Simulation summary

When BaB6 (Pm-3m) is measured, the volume is 11.11 Å³/atom (diffraction). We ran r2SCAN+rVV10 on barium boride [Pm-3m] and found that its volume is 11.1 Å³ per atom.

When Pd2AgAl [P4/mmm] is calculated with r²SCAN, the volume is 15.1 Å³ per atom.

We ran r²SCAN on CdAlSbS [Pca21] and found that its volume is 27.1 Å³ per atom.

We ran r2SCAN+rVV10 on Y2Zn2Te [P-6m2] and found that its volume is 24.1 Å³ per atom.

When CaAg2O4 [I41/a] is calculated with r2SCAN+U, the volume is 12.7 Å³ per atom.

When ordered GeTe0.5S0.5 [P21/m] is calculated with r²SCAN, the volume is 25.2 Å³ per atom.

We ran HSE06 on CuGaSeS [I212121] and found that its volume is 20.5 Å³ per atom.

Measurements on TlInSe2 (I4/mcm) find a volume of 27.77 Å³/atom (diffraction). When TlSe-type thallium indium selenide is calculated with r²SCAN, the volume is 28.9 Å³ per atom.

We ran HSEsol on Sr2Ti3O8 [C2/m] and found that its volume is 12.9 Å³ per atom.

When LaMg4Cu [P-62m] is calculated with revTPSS, the volume is 22.9 Å³ per atom.

We ran r2SCAN+rVV10 on Zn4TeS3 [R3m] and found that its volume is 21.4 Å³ per atom.

Experimentally, Bi3SbO7 (P-1) has a volume of 14.88 Å³/atom (diffraction). When Bi3SbO7 [P-1] is calculated with HSE06, the volume is 15.1 Å³ per atom.